{"formula": "trigonal Pb3STe2", "sg": "P-3m1, No. 164", "xc": "r2SCAN meta-GGA", "volume [Å^3/atom]": 31.9}
{"formula": "orthorhombic intermetallic TiIr2", "sg": "Cmcm, No. 63", "xc": "DFT-LDA", "remark": "doubtful: it includes the strain energy of another functional's geometry", "heat of formation [eV atom⁻¹]": -0.59}
{"formula": "monoclinic Cs2RbTl3I6 (cesium rubidium thallium iodide)", "sg": "C2/m, No. 12", "xc": "HSE06 hybrid DFT", "electron effective mass m* [mₑ]": 0.44}
{"formula": "orthorhombic intermetallic Zr2NiPd", "sg": "Pmc2_1, No. 26", "xc": "GGA-PBEsol", "density of states within about 0.2 eV of the Fermi energy [states/eV per atom]": 0.898}
{"formula": "TaTi3C2Ge2", "sg": "Pmm2", "case": "-1.6% uniaxial strain along [001]", "xc": "GGA-PBEsol", "remark": "doubtful: the average over energy may be far from the value at the Fermi level itself, and can even change the other way", "density of states within about 0.2 eV of the Fermi energy [states/eV per atom]": 0.558}
{"formula": "rhombohedral In3ScO6 (indium scandium oxide)", "sg": "R-3, No. 148", "case": "+1.8% shear deformation between [11-20] and [0001]", "xc": "GGA-PBEsol", "electron effective mass m* [mₑ]": 0.25}
{"formula": "hexagonal titanium carbide (TiC)", "sg": "P6_3/mmc, No. 194", "xc": "GGA-PBEsol", "density of states within about 0.2 eV of the Fermi energy [states/eV per atom]": 0.259, "average electron speed at the Fermi level [10⁵ m/s]": 4.336}
{"formula": "cubic intermetallic MnRhCoAl", "sg": "P-43m, No. 215", "xc": "TM", "density of states within about 0.4 eV of the Fermi energy [states/eV per atom]": 0.651, "DOS spin polarization near EF [%]": 59.86, "highest spin moment of any atom [Bohr magnetons]": 3.325}
{"formula": "Co3Ni2Cu2", "sg": "R3m", "xc": "PET-OMat-S (machine-learned potential)", "remark": "without LO-TO splitting", "highest-frequency Γ mode without LO–TO splitting [1/cm]": 286}
{"formula": "cubic SrSnS3 (strontium tin sulfide)", "sg": "Pm-3m, No. 221", "xc": "LAK", "density of states within about 0.2 eV of the Fermi energy [states/eV per atom]": 0.377}
{"formula": "trigonal La2CAt2", "sg": "P-3m1, No. 164", "xc": "r²SCAN+D3(BJ)", "heat of formation [eV atom⁻¹]": -1.13}
{"formula": "monoclinic cadmium aluminate (CdAl2O4)", "sg": "P2_1/m, No. 11", "xc": "GGA-PBEsol", "heat of formation [eV atom⁻¹]": -2.52, "expt.": "CdAl2O4 (Fd-3m): formation enthalpy -2.838 eV/atom (298 K, Kubaschewski's thermochemical tables)"}
{"formula": "rhombohedral LiFeC2O6", "sg": "R-3, No. 148", "xc": "vdW-DF-C09", "remark": "not the ground state", "highest spin moment of any atom [Bohr magnetons]": 4.001}
{"formula": "monoclinic PbSn4ZnSe6 (lead tin zinc selenide)", "sg": "P2/m, No. 10", "xc": "r2SCAN meta-GGA", "heat of formation [eV atom⁻¹]": -0.44}
{"formula": "triclinic C10H8Br2F2N2Pd", "sg": "P-1, No. 2", "case": "under 0.5 GPa", "xc": "rVV10", "remark": "doubtful", "electron effective mass m* [mₑ]": 1.88}
{"formula": "monoclinic ZrPtS4 (zirconium platinum sulfide)", "sg": "P2/m, No. 10", "case": "+2% isotropic strain within the (100) plane", "xc": "rev-vdW-DF2", "computed smallest valence-to-conduction band gap at the same k-point [eV]": 0.831}